[an optimally tuned hybrid with spin-orbit coupling] β-gallium oxide, structure relaxed at the r²SCAN level: theoretical least direct gap = 5.12 eV [measured: smallest direct gap = 4.9 eV (β, ARPES)]
[CAM-B3LYP] calcite-type iron borate, based on the r²SCAN + U crystal structure: theoretical least direct gap = 6.81 eV
[LC-ωPBE] 1:2 ordered perovskite barium magnesium tantalate, structure relaxed at the r²SCAN level: theoretical least direct gap = 10.48 eV
[r2SCAN with spin-orbit coupling] Na2Be4(B2O5)(BO3)2 (space group P1), structure relaxed at the r²SCAN level: theoretical least direct gap = 5.65 eV
[B3LYP] chalcopyrite LiGaTe2 (space group I-42d), on the r2SCAN+rVV10 structure: theoretical least direct gap = 2.91 eV [measured: band gap = 2.31 eV (chalcopyrite)]
[r2SCAN-L] α-beryllium chloride (space group Ibam): theoretical least direct gap = 7.25 eV
[G₀W₀@r2SCAN, plus r2SCAN's shift by spin-orbit coupling] Cs2Hg6S7 (space group P4_2nm), structure relaxed with r2SCAN+rVV10: theoretical least direct gap = 1.72 eV [measured: band gap = 1.63 eV (single crystal, direct, undoped)]
[QSGW] orthorhombic palladium diselenide, structure relaxed at the r²SCAN level: theoretical least direct gap = 1.65 eV
[r2SCAN0] Pb4V2O4(Se2O5)(SeO3)4 (space group Fdd2), structure relaxed at the r²SCAN level: theoretical least direct gap = 4.52 eV
[CAM-B3LYP] 1T-ZrSe2 (space group P-3m1), on the r2SCAN+rVV10 structure: theoretical least direct gap = 4.32 eV [measured: smallest direct gap = 1.61 eV]
[r2SCAN0] CsCdAuS2 (space group Cmme), on the r2SCAN+rVV10 structure: theoretical least direct gap = 4.26 eV
[revPBE+D3] rock-salt strontium oxide (space group Fm-3m): theoretical least direct gap = 3.49 eV [measured: smallest direct gap = 5.79 eV (at X, at an unstated temperature, by optical measurements, on a single crystal)]
[r2SCAN0] scheelite-type strontium molybdate: theoretical least direct gap = 6.52 eV
[r2SCAN+D3] Cs2ZnGe3Te8 (space group P2_12_12_1): theoretical least direct gap = 0.77 eV [measured: band gap = 1.07 eV (orthorhombic)]
[HSE06] Fe2Mo3O8 (space group P63mc): theoretical least direct gap = 2.08 eV [measured: band gap = 1.08 eV (300 K, ellipsometry)]
[B3LYP] Y2Mo4O15 (space group P2_1/c): theoretical least direct gap = 5.24 eV
[HSE06 with spin-orbit coupling] magnesium aluminate spinel, structure relaxed at the r²SCAN level: theoretical least direct gap = 7.18 eV
[OFR2] 1T-zirconium disulfide (space group P-3m1): theoretical least direct gap = 1.78 eV
[HSE06 with spin-orbit coupling] 2H-SnS2 (space group P-3m1), on the r2SCAN+rVV10 structure: theoretical least direct gap = 2.74 eV [measured: smallest direct gap = 2.88 eV (optical measurement)]
[HSE06+D3] LiCuVO4 (lithium copper vanadate) (space group Imma): theoretical least direct gap = 3.43 eV [measured: optical gap = 2.15 eV (single crystal, along b, ellipsometry on cooling)]
[an optimally tuned hybrid] KSi2P3 (space group C2/c), structure relaxed at the r²SCAN level: theoretical least direct gap = 2.06 eV
[r2SCAN+rVV10] Ba2GaSe4 (space group P2_1/c): theoretical least direct gap = 1.29 eV [measured: band gap = 1.63 eV (UV/vis/NIR diffuse reflectance)]
[r2SCANh] BaHo2ZnO5 (space group Pnma) (remark: 4f levels left out): theoretical least direct gap = 4.51 eV
[vdW-DF3-opt2] orthorhombic Sb2Se3 (space group Pnma): theoretical least direct gap = 0.79 eV [measured: smallest direct gap = 1.22 eV]